Calculated properties

Q: What does PBE+D3(BJ) give for a free-standing 2D crystal of ZrTiSe4 [P2/m] (1 layer thick)?
A: The cleaving energy is 0.51 J m-2.

Task: estimate the PET-OMat-S (machine-learned potential) result for a La atom occupying a Sr lattice site in SrGaAlTe4 [I222] (1/4 substitution).
Answer: energy of substitution 0.10 eV

Task: estimate the r²SCAN result for the (010) surface of W2MoCrN4 [Cm] (4.2 Å film) (remark: doubtful: it includes the strain energy of another functional's geometry).
Answer: surface energy γ 2.44 J m-2

Task: estimate the PBE+D3(BJ) result for a free-standing 2D crystal of 6H-CdI2 [P-3m1] (2-layer slab).
Answer: CBM depth below vacuum 3.93 eV

Measurements on CdZnSe2 (alloy, F-43m) find a band gap of 2.1 eV (experimental value quoted from Adachi's 2009 compilation).
Q: What does GLLB-SC give for CdZnSe2 [Pmc21]?
A: The computed Eg (direct) is 1.710 eV.

Task: estimate the SevenNet-0 (machine-learned potential) result for a (10-11)-oriented surface of Ba2P [R-3m] (t_film = 3.9 Å).
Answer: surface energy γ 0.37 J m-2

Q: What does revPBE give for a (010)-oriented surface of YCoC2 [Amm2] (t_film = 4.5 Å) (remark: doubtful: it includes the strain energy of another functional's geometry)?
A: The surface energy γ is 2.06 J m-2.

Q: What does r²SCAN give for the (100) surface of La2Ni2In [P4/mbm] (15.0 Å film)?
A: The vacuum work function is 2.54 eV.

Task: estimate the GGA-PBEsol result for a neutral vacancy on the N sublattice (next to 2 Ge and 1 Si) in Ge3Si3N8 [P-6] (28-atom supercell) (remark: doubtful).
Answer: total spin moment per cell 0.167 μ_B and largest on-site spin moment 0.037 μ_B

Q: What does GGA-PBEsol give for Ag substituting for Pd in PdPtTe2 [Pmmm] (25% Ag)?
A: The density of states within about 0.4 eV of the Fermi energy is 0.269 states/eV per atom.

Task: estimate the r2SCAN+rVV10 result for a sheet of BiSbTe3 [R3m] (2 layers) (remark: doubtful).
Answer: CBM depth below vacuum 4.26 eV

Q: What does r²SCAN give for Sr3Zn4Sb4 [C2/m]?
A: The density of states within about 0.4 eV of the Fermi energy is 0.330 states/eV per atom.

Q: What does GGA-PBEsol give for a neutral vacancy on the Ge sublattice in W3Ge2Si4 [I4/mmm] (36-atom supercell)?
A: The density of states within about 0.4 eV of the Fermi energy is 0.287 states/eV per atom.

Q: What does PBE0 give for Al4Se3S [P3m1]?
A: The computed largest energy gap near the Fermi level is 2.634 eV and the computed energy separation between the highest filled and lowest empty states is 2.634 eV.

Task: estimate the MACE-MPA-0 (machine-learned potential) result for the (010) surface of Pb3HgSeTe3 [Amm2] (6.1 Å film).
Answer: surface energy γ 0.27 J m-2

Q: What does GGA-PBE give for a (001)-oriented surface of rock-salt LuS (t_film = 15.9 Å) (remark: doubtful: it includes the strain energy of another functional's geometry)?
A: The surface energy γ is 0.46 J m-2.

As measured, Cd0.8Mn0.2Te (alloy, F-43m) has a band gap of 1.9 eV (0 K, band-edge photoluminescence).
Task: estimate the GGA-PBE result for Cd4MnTe5 [I-4].
Answer: computed largest energy gap near the Fermi level 0.624 eV and computed energy separation between the highest filled and lowest empty states 0.624 eV

Task: estimate the r²SCAN result for a Re atom occupying a W lattice site in α-WSi2 (1/9 substitution).
Answer: density of states within about 0.4 eV of the Fermi energy 0.124 states/eV per atom

Task: estimate the GGA-PBE result for a (001)-oriented surface of GaBi [P4/nmm] (t_film = 4.7 Å).
Answer: vacuum work function 4.71 eV

Q: What does HSE06@PBE give for a free-standing 2D crystal of HfZrS4 [P2/m] (2-layer slab)?
A: The computed electronic band gap is 1.96 eV.

Q: What does GGA-PBEsol give for TiSnO4 [Cmmm]?
A: The lattice parameter along the a axis is 6.631 angstrom, the b-axis lattice constant is 6.650 angstrom and the unit-cell parameter c is 3.070 angstrom.

Q: What does GGA-PBEsol give for a (111)-oriented surface of L12 Au3Cu (t_film = 6.9 Å)?
A: The surface energy γ is 1.12 J m-2.

In experiments on GeS (Pnma), the electron affinity is 4.11 eV (photoemission ionisation energy minus band gap).
Q: What does revPBE give for a free-standing 2D crystal of orthorhombic GeS [Pnma] (3-layer slab)?
A: The CBM depth below vacuum is 3.42 eV.

Task: estimate the r²SCAN result for a (001)-oriented surface of rock-salt CdO (t_film = 7.1 Å).
Answer: CBM depth below vacuum 4.72 eV

Q: What does HSE06@PBE give for a (010)-oriented surface of AgBi2S3Br [P21/m] (t_film = 4.0 Å)?
A: The computed electronic band gap is 2.38 eV.

Task: estimate the SevenNet-l3i5+D3(BJ) (machine-learned potential) result for a sheet of W3MoS6Se2 [Cm] (1 layer).
Answer: cleaving energy 0.56 J m-2

Task: estimate the PET-OMAD-S (machine-learned potential) result for In2Ga2AlP2As3 [Cm].
Answer: VRH shear modulus G 32.49 GPa, polycrystalline Young's modulus (Hill) 83.55 GPa, highest Γ-point phonon frequency of the simulation cell 395.5 1/cm, mixing enthalpy with respect to Cm In4AlP2As3 and Cm Ga4AlP2As3 9.632 meV per atom, isotropic Poisson ratio (VRH) 0.286 and empirically estimated Vickers hardness 4.906 GPa

Q: What does r²SCAN give for a (11-20)-oriented surface of NaLaOSe [R3m] (t_film = 4.0 Å)?
A: The CBM depth below vacuum is 1.92 eV.

Q: What does r²SCAN give for a (10-10)-oriented surface of PdNi2 [P-3m1] (t_film = 9.1 Å)?
A: The vacuum work function is 4.68 eV.

Task: estimate the PET-OMAD-S (machine-learned potential) result for SnGe5N8 [Pm].
Answer: bulk modulus K 136 GPa

Q: What does PBE+D3 give for Bi3SbS4Br4 [Pm]?
A: The computed electronic band gap is 1.74 eV.

Task: estimate the HSEsol result for a free-standing 2D crystal of SnSb2Te4 [R-3m] (1 layer thick).
Answer: computed Eg (direct) 0.980 eV